Simulation summary

rutile-type iridium(IV) oxide
functional: DFT (r2SCAN)
phonon resistivity ρph perpendicular to c at T = 300 K: 7.357 uOhm cm
phonon-limited resistivity along the c axis at 300 K: 12.21 uOhm cm
electron-phonon coupling constant λ: 0.166
electron mean free path at 300 K: 15.54 nm
observed: resistivity 28 μΩ cm (rutile, single crystal, in the basal plane, 300 K, resistivity), resistivity 49 μΩ cm (rutile, single crystal, along c, 300 K, resistivity)

NbTaRuC [P6̄m2, #187]
functional: DFT (r2SCAN)
remark: doubtful
phonon resistivity ρph perpendicular to c at T = 300 K: 46.66 uOhm cm
phonon-limited resistivity along the c axis at 300 K: 118.5 uOhm cm
electron-phonon coupling constant λ: 1.200
electron mean free path at 300 K: 1.926 nm

Nb₂V₃Al [R3̄m, #166]
functional: DFT (r2SCAN)
remark: doubtful
phonon resistivity ρph perpendicular to c at T = 300 K: 121.5 uOhm cm
phonon-limited resistivity along the c axis at 300 K: 94.15 uOhm cm
electron-phonon coupling constant λ: 1.623
electron mean free path at 300 K: 1.115 nm

EuGe2-type barium silicide
functional: DFT-PBEsol
phonon resistivity ρph perpendicular to c at T = 300 K: 22.77 uOhm cm
phonon-limited resistivity along the c axis at 300 K: 41.90 uOhm cm
electron-phonon coupling constant λ: 0.423
electron mean free path at 300 K: 7.771 nm

HfCo₂ZnGe₂ [P3̄m1, #164]
functional: DFT (r2SCAN)
phonon resistivity ρph perpendicular to c at T = 300 K: 47.02 uOhm cm
phonon-limited resistivity along the c axis at 300 K: 51.33 uOhm cm
electron-phonon coupling constant λ: 0.644
electron mean free path at 300 K: 3.030 nm

IrCu₃ [P6₃/mmc, #194]
functional: DFT (r2SCAN)
phonon resistivity ρph perpendicular to c at T = 300 K: 17.78 uOhm cm
phonon-limited resistivity along the c axis at 300 K: 19.63 uOhm cm
electron-phonon coupling constant λ: 0.268
electron mean free path at 300 K: 5.858 nm

Co₂NbSi₂ [I4/mmm, #139]
functional: DFT (r2SCAN)
phonon resistivity ρph perpendicular to c at T = 300 K: 20.76 uOhm cm
phonon-limited resistivity along the c axis at 300 K: 8.049 uOhm cm
electron-phonon coupling constant λ: 0.214
electron mean free path at 300 K: 9.259 nm

titanium diantimonide [P4/nmm, #129]
functional: DFT-PBEsol
phonon resistivity ρph perpendicular to c at T = 300 K: 46.48 uOhm cm
phonon-limited resistivity along the c axis at 300 K: 255.4 uOhm cm
electron-phonon coupling constant λ: 0.624
electron mean free path at 300 K: 3.674 nm

SrAgPt₂Sn [I4̄m2, #119], lattice parameters set to SrMgPt₂Sn values
functional: DFT (r2SCAN)
phonon resistivity ρph perpendicular to c at T = 300 K: 19.24 uOhm cm
phonon-limited resistivity along the c axis at 300 K: 21.41 uOhm cm
electron-phonon coupling constant λ: 0.473
electron mean free path at 300 K: 7.405 nm

TaNi₂Al₃ [P4/mmm, #123]
functional: DFT (r2SCAN)
phonon resistivity ρph perpendicular to c at T = 300 K: 13.34 uOhm cm
phonon-limited resistivity along the c axis at 300 K: 13.75 uOhm cm
electron-phonon coupling constant λ: 0.292
electron mean free path at 300 K: 12.38 nm

LaIn₂Ge₂ [P3̄m1, #164]
functional: DFT (r2SCAN)
phonon resistivity ρph perpendicular to c at T = 300 K: 46.75 uOhm cm
phonon-limited resistivity along the c axis at 300 K: 308.3 uOhm cm
electron-phonon coupling constant λ: 0.646
electron mean free path at 300 K: 3.888 nm

HfPd₅Zn [P4/mmm, #123], lattice parameters set to NbPd₅Zn values
functional: DFT (r2SCAN)
phonon resistivity ρph perpendicular to c at T = 300 K: 9.619 uOhm cm
phonon-limited resistivity along the c axis at 300 K: 11.53 uOhm cm
electron-phonon coupling constant λ: 0.208
electron mean free path at 300 K: 16.76 nm